| formula | symmetry | system | functional | remark | highest-frequency Γ mode without LO–TO splitting [1/cm] | measured |
|---|---|---|---|---|---|---|
| Hg2 Se3 Te3 Zn4 | P3m1 | - | SevenNet-l3i5 (machine-learned potential) | without LO-TO splitting | 192 | - |
| Heusler Co2MnGa | Fm-3m | - | GGA-PBE | without LO-TO splitting | 257 | Co2MnGa (Fm-3m): highest zone-centre phonon = 260 cm⁻¹ (film, room-temperature infrared reflectance and transmittance) |
| 1T-tin diselenide | - | uniaxial [1$\bar{1}$00] strain of -1% | rev-vdW-DF2 | without LO-TO splitting | 231 | - |
| tellurium-I | - | (0001) biaxial strain, ε$_{∥}$ = +1.6%, ε$_{⊥}$ = 0 | rev-vdW-DF2 | without LO-TO splitting | 125 | unstrained Te (crystalline tellurium, P3121): highest zone-centre phonon = 142 cm⁻¹ (Raman scattering) |
| ordered Ga$_{0.75}$In$_{0.25}$N | I4/mmm | in the unit cell of Sc$_{3}$InN$_{4}$ | GGA-PBEsol | without LO-TO splitting | 500 | - |
| CaAgAs | P-62m | +1.6% biaxial strain in the (0001) plane, other dimensions held | PET-MAD-S 1.6 (machine-learned potential) | without LO-TO splitting | 228 | - |
| ordered CdS$_{0.5}$Te$_{0.5}$ | P3m1 | biaxially strained by +1.5% in the (0001) plane | PBE+D4 | without LO-TO splitting | 252 | - |
| TiAl2 | Cmmm | +2% uniaxial strain along [010] | GGA-PBE | without LO-TO splitting | 346 | - |
| Rh2 Si2 Th1 | I4/mmm | biaxially strained by -1.2% in the (100) plane | r²SCAN | without LO-TO splitting | 421 | - |
| cadmium germanium arsenide (CdGeAs$_{2}$) | I$\bar{4}$2d | in the unit cell of CdSiAs$_{2}$ | SevenNet-l3i5+D3(BJ) (machine-learned potential) | without LO-TO splitting | 264 | CdGeAs2 (I-42d): highest zone-centre phonon = 274 cm⁻¹ (at room temperature, by Raman scattering, on a slice of an ingot) |
| wurtzite zinc selenide | P6$_{3}$mc | - | PET-MAD-S 1.6+D3(BJ) (machine-learned potential) | without LO-TO splitting | 215 | ZnSe (zincblende, F-43m): highest zone-centre phonon = 207 cm⁻¹ (Raman scattering) |
| mercurous bromide (HgBr) | I4/mmm | - | PBEsol+D3(BJ) | doubtful: it relaxed to a cell whose proportions differ from the given one's by over 8%; without LO-TO splitting | 227 | highest zone-centre phonon = 220 cm⁻¹ (Raman and infrared spectroscopy) |
| Al2 B1 N3 | - | two-dimensional structure, in-plane strain: -2%, biaxial | PET-MAD-S 1.6 (machine-learned potential) | without LO-TO splitting | 1280 | - |
| C11b molybdenum digermanide | - | biaxially strained by +1% in the (001) plane | GGA-PBEsol | without LO-TO splitting | 264 | - |
| ordered AlP$_{0.5}$As$_{0.25}$Sb$_{0.25}$ | P$\bar{4}$2m | uniaxial [110] strain of -2.4% | GFN1-xTB (tight binding) | without LO-TO splitting | 404 | - |
| As1 Ca6 Cl6 P1 | P4/mmm | - | PET-OMAD-S (machine-learned potential) | without LO-TO splitting | 290 | - |
| Mn1 Zn3 | Pm$\bar{3}$m | - | MACE-MPA-0 (machine-learned potential) | not the ground state; without LO-TO splitting | 196 | - |
| rubidium hexafluoroantimonate (RbSbF$_{6}$) | R$\bar{3}$ | in the unit cell of RbAsF$_{6}$ | GGA-PBEsol | without LO-TO splitting | 618 | - |
| yttrium hexaboride (YB$_{6}$) | Pm$\bar{3}$m | - | CHGNet 0.3.0 (machine-learned potential) | without LO-TO splitting | 1429 | - |
| tetragonal BaTiO3 | P4mm | at 8 GPa | optB88-vdW | without LO-TO splitting | 505 | BaTiO3 (P4mm) at ambient pressure: highest zone-centre phonon = 519 cm⁻¹ (polycrystal, Raman) |
| Cu1 Rb1 Te1 | P4/nmm | - | r2SCAN+D3(BJ) | without LO-TO splitting | 126 | - |
| In1 O3 Sc1 | R3c | biaxially strained by +1% in the (10$\bar{1}$0) plane | MACE-MPA-0 (machine-learned potential) | without LO-TO splitting | 597 | - |
| BaZrPCl | R3m | - | PET-OMat-S (machine-learned potential) | without LO-TO splitting | 321 | - |
| IrBC | P63mc | - | PET-OMat-S (machine-learned potential) | without LO-TO splitting | 1083 | - |
| ordered LiTa$_{0.5}$Nb$_{0.5}$O$_{3}$ | R$\bar{3}$ | - | MACE-MPA-0 (machine-learned potential) | without LO-TO splitting | 883 | - |
| Mg5 O6 Zn1 | Cmmm | biaxially strained by +0.5% in the (001) plane | GGA-PBEsol | without LO-TO splitting | 556 | - |
| gallium telluride (GaTe) | - | two-dimensional structure, in-plane strain: +6%, biaxial | GGA-PBEsol | without LO-TO splitting | 264 | - |
| rock-salt HfC | Fm-3m | - | PET-MAD-S 1.6 (machine-learned potential) | without LO-TO splitting | 411 | - |
| Bi1 Cu1 Pd1 Sn1 | Pmm2 | - | GGA-PBE | without LO-TO splitting | 212 | - |
| Pb1 Se1 Sn2 Te2 | P3m1 | - | PET-OMat-S (machine-learned potential) | without LO-TO splitting | 137 | - |
| Ba2 S3 Zn1 | P$\bar{6}$ | - | SevenNet-0 (machine-learned potential) | without LO-TO splitting | 302 | - |
| Co1 Mn1 Pb1 | F$\bar{4}$3m | - | MACE-MPA-0 (machine-learned potential) | without LO-TO splitting | 183 | - |